Compound, Symmetry, Theory, E_form [eV/atom], measured
Bi2NiO4, "P4/ncc, #130", r²SCAN+U, -1.26, -
KBa3Bi3SnO12, "R-3m, #166", r²SCAN+rVV10, -2.01, -
TaVP4, "C2/m, #12", DFT (r2SCAN), -0.68, -
Sr4MgPd, "F-43m, #216", DFT (r2SCAN), -0.26, -
LaSn6Ru3IrTe6, "R-3, #148", DFT (r2SCAN), -0.50, -
Al3BC, "P63/mmc, #194", hybrid DFT (HSE06), 0.16, -
CsZr4O4(AsO4)3, P-42m, DFT (r2SCAN), -2.58, -
big-cube Zr2Ni, -, DFT (r2SCAN), -0.22, "Zr2Ni (I4/mcm): formation enthalpy = -93.61 kJ/mol, or -0.3234 eV/atom (298 K, direct synthesis calorimetry)"
Ta2Mo4C3N3, "Pmm2, #25", DFT (r2SCAN), -0.64, -
KNaCaSiS4, Cc, hybrid DFT (HSE06), -1.44, -
ordered GeSb0.5As1.5, "Pmc21, #26", r²SCAN+rVV10, -0.05, -
K2RuSnH6, "Fm-3m, #225", DFT (r2SCAN), -0.06, -
CrWO4, "Cmmm, #65", r²SCAN+U, -2.26, -
thortveitite (Sc2Si2O7), "C2/m, #12", DFT (r2SCAN), -3.44, -
In3O3N, R-3m, DFT (r2SCAN), -1.31, -
KNb3O5F6, "P6322, #182", r²SCANh, -3.17, -